First-principles data

α-HfNI was studied in r²SCAN+rVV10, averaged at 300 K, where its mean hole mass equals 0.42 mₑ.

rhombohedral LiMgCl3 (R3) was studied in r²SCAN+rVV10, where its density equals 2.28 g/cm³, its energy above competing phases equals 9 meV/atom and its cohesive energy equals 3.65 eV/atom.

Within r²SCAN, monoclinic BaPbF6 (C2/m) is found to have a volume of 15 Å³ per atom. In experiments on BaPbF6 (R-3m), the volume is 15.08 Å³/atom (diffraction).

Within r²SCAN+rVV10, KNaLuF5 (Ama2) is found to have a volume of 15 Å³ per atom.

Within r²SCAN, PbCN2 (Pnma) is found to have a volume of 16 Å³ per atom. In the lab, PbCN2 (Pna21) shows a volume of 15.75 Å³/atom (diffraction).

Within r²SCAN+rVV10, tetragonal CuGaI4 (I-4) is found to have a net moment of 0.0 μB per atom.

Within r²SCAN, B19 WIr is found to have a phonon-limited resistivity at 300 K along the best direction of 11.71 μΩ cm.

Within HSE, rhombohedral NaSnCl3 (R3c) is found to have a net moment of 0.0 μB per atom.

Within r²SCAN, hexagonal Zr5Sn3 (P63/mcm) is found to have a volume of 23 Å³ per atom.

Within r²SCAN+rVV10, from the Fermi surface, tetragonal NaAl5Ge (I4/mmm) is found to have a mean plasma frequency of 6.07 eV.

AgCu2AsTe4 (I-42m) was studied in r²SCAN, where its volume equals 28 Å³ per atom.

Within HSE, CuScSeS (P3m1) is found to have a calculated least direct gap of 2.49 eV.